According to r2SCAN+rVV10, YCN₂I [No. 59] has a volume per atom of 21.8 Å³ per atom.

According to r2SCAN, Ca6NiZnSn [Immm] has a calculated bandgap of 0.00 eV.

At the r2SCAN level, CsLuZnTe3 [Cmcm] shows a magnetization M of 0.00 μB/atom.

According to DD-RSH-CAM with spin-orbit coupling, Cs2LuAlO4 [I-4] has a calculated energy by which the lowest direct gap exceeds the band gap with the DD-RSH-CAM functional of 0.00 eV.

According to PBE, VMnO₄ [No. 2] has a max. atomic moment of 2.93 μB, a volume magnetization μ0M of 0.00 T and an energy of the lowest non-ferromagnetic order relative to the ferromagnetic state of -67 meV per magnetic atom.

At the r2SCAN+rVV10 level, RbOH·4H₂O [No. 35] shows a heat of formation of -1.15 eV per atom.

At the r2SCAN level, Au₆CaSi₂ [No. 139] shows a heat of formation of -0.32 eV per atom.

At the r2SCAN+rVV10 level, Al₂Sr₃P₄ [No. 15] shows a heat of formation of -1.19 eV per atom.

According to r2SCAN, HfHgNa₂F₈ [No. 82] has a volume per atom of 13.3 Å³ per atom.

According to r2SCAN+rVV10, KBrF6 [R-3m] has a heat of formation of -1.61 eV per atom.

According to HSE06, BPO4 [C2221] has a volume per atom of 10.5 Å³ per atom. When BPO4 (P3121) is measured, the volume is 9.48 Å³/atom (diffraction).

At the r2SCAN+rVV10 level, AuAlTe2 [I-42d] shows a K0 of 59 GPa.

According to HSE06, Li2SnCl6 [P-31c] has a calculated Eg^dir of 4.19 eV.

According to r2SCAN+U, FeFrF₃ [No. 5] has a D_calc of 6.22 g/cc and a formation energy with respect to competing phases of -12 meV/atom.

According to r2SCAN, Na2S [P63/mmc] has a clamped-ion permittivity ε∞ computed with the r2SCAN functional of 3.69.

According to r2SCAN+U, HfCrRbF₇ [No. 12] has a calculated bandgap of 2.03 eV.